Calculated properties

Within LDA, PbHgI4 [R-3m] (remark: without LO-TO splitting) is found to have a highest phonon wavenumber at q = 0 (without LO–TO splitting) of 134 cm-1.

Pb4Cd2Se4TeS [Amm2] was studied in MACE-MPA-0 (machine-learned potential) (remark: without LO-TO splitting), where its highest phonon wavenumber at q = 0 (without LO–TO splitting) equals 180 cm-1.

corundum-type In2O3 [R-3c] was studied in r2SCAN (remark: without LO-TO splitting), where its highest phonon wavenumber at q = 0 (without LO–TO splitting) equals 611 cm-1. Experiment gives it a highest zone-centre phonon of 590.3 cm⁻¹ (powder, room-temperature Raman scattering).

titanium monosilicide [No. 65] was studied in LDA (remark: without LO-TO splitting), where its highest phonon wavenumber at q = 0 (without LO–TO splitting) equals 371 cm-1.

Within LDA, ordered CsCl0.5Br0.5 [No. 123] (remark: without LO-TO splitting) is found to have a highest phonon wavenumber at q = 0 (without LO–TO splitting) of 137 cm-1.

Within PBEsol, AlBN2 [P3m1] (at 8 GPa) (remark: without LO-TO splitting) is found to have a highest phonon wavenumber at q = 0 (without LO–TO splitting) of 1048 cm-1.

Mg2SnSe3 [P-3m1] was studied in PBE (remark: without LO-TO splitting), where its highest phonon wavenumber at q = 0 (without LO–TO splitting) equals 287 cm-1.

intermetallic CuNb2MoCo8 [No. 115] was studied in MACE-MPA-0 (machine-learned potential) (remark: without LO-TO splitting), where its highest phonon wavenumber at q = 0 (without LO–TO splitting) equals 308 cm-1.

Sn2CGe [No. 8] was studied in SevenNet-l3i5 (machine-learned potential) (remark: without LO-TO splitting), where its highest phonon wavenumber at q = 0 (without LO–TO splitting) equals 471 cm-1.

niobium monophosphide [No. 109] was studied in LAK (remark: without LO-TO splitting), where its highest phonon wavenumber at q = 0 (without LO–TO splitting) equals 383 cm-1. Experiment gives it a highest zone-centre phonon of 389.2 cm⁻¹ (non-centrosymmetric body-centred tetragonal (NbAs type), single crystal, 300 K, polarized micro-Raman).

ZnCdSeTe [No. 25] (biaxially strained by -2% in the (001) plane) was studied in PET-MAD-S 1.6 (machine-learned potential) (remark: without LO-TO splitting), where its highest phonon wavenumber at q = 0 (without LO–TO splitting) equals 189 cm-1.

Within PBEsol, ordered ZnSe0.5Te0.5 [No. 160] (+2% [0001] uniaxial strain, lateral dimensions fixed) (remark: without LO-TO splitting) is found to have a highest phonon wavenumber at q = 0 (without LO–TO splitting) of 202 cm-1.

A 2D form of plumbous oxide (uniaxial strain εxx = +0.5%, x ∥ shortest lattice vector) was studied in r2SCAN (remark: without LO-TO splitting), where its highest phonon wavenumber at q = 0 (without LO–TO splitting) equals 538 cm-1.

Within MACE-MPA-0 (machine-learned potential), intermetallic Au3Cu3Sn2 [No. 25] (remark: doubtful: it relaxed to a cell whose proportions differ from the given one's by over 8%; without LO-TO splitting) is found to have a highest phonon wavenumber at q = 0 (without LO–TO splitting) of 181 cm-1.

lead bismuth tantalum oxide (Pb2BiTaO6) [No. 123] was studied in SevenNet-0 (machine-learned potential) (remark: without LO-TO splitting), where its highest phonon wavenumber at q = 0 (without LO–TO splitting) equals 762 cm-1.

IrHf2VO8 [Cmm2] was studied in MACE-MPA-0 (machine-learned potential) (remark: without LO-TO splitting), where its highest phonon wavenumber at q = 0 (without LO–TO splitting) equals 705 cm-1.